With r2SCAN, we obtain for hexagonal ordered AlSe₀.₅S₀.₅ (space group #187) an orientationally averaged electronic relative permittivity εr,∞ of 5.801, a long-wavelength refractive index n∞ averaged over polarisation directions of 2.408 and a birefringence (ne − no) of -0.299. With PBE+D3(BJ), we obtain for 1T-tin diselenide (remark: doubtful) an orientationally averaged electronic relative permittivity εr,∞ of 13.20 and a long-wavelength refractive index n∞ averaged over polarisation directions of 3.633. In the lab, it shows an electronic permittivity of 10.7 (in the basal plane) and a refractive index of 3.26 (in the basal plane). Calculations on trigonal cadmium metaarsenate (space group #162) with PBE yield an orientationally averaged electronic relative permittivity εr,∞ of 4.149, a long-wavelength refractive index n∞ averaged over polarisation directions of 2.037 and a birefringence (ne − no) of -0.162. Calculations on zinc-blende aluminum nitride (P = 3 GPa) with PW91 yield an orientationally averaged electronic relative permittivity εr,∞ of 4.555. In the lab, AlN (zinc blende, F-43m) at ambient pressure shows an electronic permittivity of 4.2. With PBEsol, we obtain for zinc-blende ZnS (+2.4% (001) biaxial strain, out-of-plane dimension fixed) an orientationally averaged electronic relative permittivity εr,∞ of 6.104 and a long-wavelength refractive index n∞ averaged over polarisation directions of 2.471. Experimentally, unstrained ZnS (sphalerite, F-43m) has an electronic permittivity of 5.2. Experimentally, unstrained ZnS (zincblende, F-43m) has a refractive index of 2.25 (at 10600 nm). With PBEsol, we obtain for cubic Na₂Cd₃Te₄ (space group #215) (P = 0.5 GPa) (remark: doubtful) an orientationally averaged electronic relative permittivity εr,∞ of 7.447. With PBE, we obtain for InAlP2 (space group P-4m2) an orientationally averaged electronic relative permittivity εr,∞ of 9.296. Calculations on rhombohedral ordered AlP₀.₅As₀.₅ (space group #160) ((0001) in-plane biaxial strain of +1%) with PBE yield an orientationally averaged electronic relative permittivity εr,∞ of 8.797. With r2SCAN, we obtain for zinc-blende gallium nitride ((001) in-plane biaxial strain of +2.4%) an orientationally averaged electronic relative permittivity εr,∞ of 5.624. Experiment gives unstrained GaN (zinc blende, F-43m) an electronic permittivity of 5.35 (single crystal, 300 K). Calculations on α-cristobalite silica (space group #92) ((001) in-plane biaxial strain of -1.5%) with PBEsol yield an orientationally averaged electronic relative permittivity εr,∞ of 2.301, a long-wavelength refractive index n∞ averaged over polarisation directions of 1.517 and a birefringence (ne − no) of -0.001. In experiments on unstrained SiO2 (P41212), the electronic permittivity is 2.2 (along c). In experiments on unstrained SiO2 (low-cristobalite, P41212), the refractive index is 1.487 (at 589 nm, 298 K, synthetic, mean index, white light, immersion). In experiments on unstrained SiO2 (α-cristobalite, P41212), the size of the birefringence is 0.003 (single crystal, average value for the natural mineral). Calculations on wurtzite CdS (space group P63mc) (at 3 GPa) with PBE (remark: doubtful) yield an orientationally averaged electronic relative permittivity εr,∞ of 6.065 and a long-wavelength refractive index n∞ averaged over polarisation directions of 2.463. In the lab, CdS (P63mc) at ambient pressure shows an electronic permittivity of 5.38 and a refractive index of 2.48 (at 630 nm). With PBE, we obtain for cubic ordered Ga₀.₂₅Al₀.₇₅N (space group #215) ((001) in-plane biaxial strain of +1.6%) an orientationally averaged electronic relative permittivity εr,∞ of 4.900, a long-wavelength refractive index n∞ averaged over polarisation directions of 2.214 and a birefringence (ne − no) of 0.000. With PBEsol, we obtain for tetragonal thorium oxyselenide (space group #129) (remark: doubtful) an orientationally averaged electronic relative permittivity εr,∞ of 8.648 and a long-wavelength refractive index n∞ averaged over polarisation directions of 2.941. Calculations on RbAsF6 (space group R-3) with r2SCAN yield an orientationally averaged electronic relative permittivity εr,∞ of 1.969, a long-wavelength refractive index n∞ averaged over polarisation directions of 1.403 and a birefringence (ne − no) of 0.012. With LDA, we obtain for trigonal ordered MgSe₀.₂₅Te₀.₇₅ (space group #156) an orientationally averaged electronic relative permittivity εr,∞ of 5.471. With PBE, we obtain for trigonal BaCd₂P₂ (space group #164) (-2.4% (0001) biaxial strain, out-of-plane dimension fixed) (remark: doubtful) an orientationally averaged electronic relative permittivity εr,∞ of 11.96 and a long-wavelength refractive index n∞ averaged over polarisation directions of 3.458.